Computed values

Q: What does rev-vdW-DF2 give for Tl2GeClBr3 [Immm, no. 71]?
A: The heat of formation is -1.0 eV per atom.

Q: What does DFT-r2SCAN give for Ba2IrO4 [I4/mmm, no. 139] (+0.5% equibiaxial strain in (110))?
A: The average volume per atom is 15 Å3/atom.

Task: estimate the DFT (LDA) result for Ba2AuP [Fm-3m].
Answer: single-crystal elastic constant C44 24.51 GPa, Poisson's ratio (Hill) 0.269, polycrystalline longitudinal elastic wave velocity vl 3.389 km s⁻¹, polycrystalline transverse sound velocity 1.906 km s⁻¹ and θD^el 207.0 K

Task: estimate the DFT-PBEsol result for Sr2CaIn3Bi6 [C2/m, no. 12].
Answer: average volume per atom 29 Å3/atom

Q: What does PET-OMat-S (machine-learned potential) give for monoclinic Cu2GeS3 [Cc] (+1.5% biaxial strain in the (001) plane, other dimensions held)?
A: The strain energy Es is 4.495 meV per atom and the mean in-plane stress (negative in compression) is 2.472 GPa.

Task: estimate the PET-OMat-S (machine-learned potential) result for YZn2Ga [Amm2, no. 38].
Answer: heat of formation -0.5 eV per atom

Q: What does BLYP give for KLa2TaS4O2 [P-1, no. 2]?
A: The heat of formation is -2.3 eV per atom.

Task: estimate the DFT-r2SCAN result for Si3Ge2Sn [P3m1] (-0.8% uniaxial strain along [0001]).
Answer: average volume per atom 23 Å3/atom

Task: estimate the HSEsol result for primitive-mixed CuAu CZTS (-1.2% equibiaxial strain in (001)).
Answer: average volume per atom 19 Å3/atom
Measurements on unstrained Cu2ZnSnS4 (I-4) find a volume of 20.02 Å³/atom (293 K, diffraction).

Task: estimate the DFT-r2SCAN result for Ba2SnPbO6 [C2/m, no. 12] (uniaxially strained by -1% along [100]).
Answer: lowest q = 0 optical phonon frequency ν_opt (minus sign if imaginary) 47.45 cm-1

Task: estimate the r2SCAN+D3(BJ)-ATM result for Al5P2As3 [I-4m2, no. 119] (-1% equibiaxial strain in (110)).
Answer: one-third of the trace of the high-frequency dielectric tensor 7.825 and mean long-wavelength refractive index 2.797

Task: estimate the PET-OMat-S (machine-learned potential) result for YTiRh2 [P4/mmm, no. 123].
Answer: single-crystal elastic constant C44 38.68 GPa, Poisson's ratio (Hill) 0.345, polycrystalline longitudinal elastic wave velocity vl 4.903 km s⁻¹, polycrystalline transverse sound velocity 2.382 km s⁻¹ and θD^el 306.8 K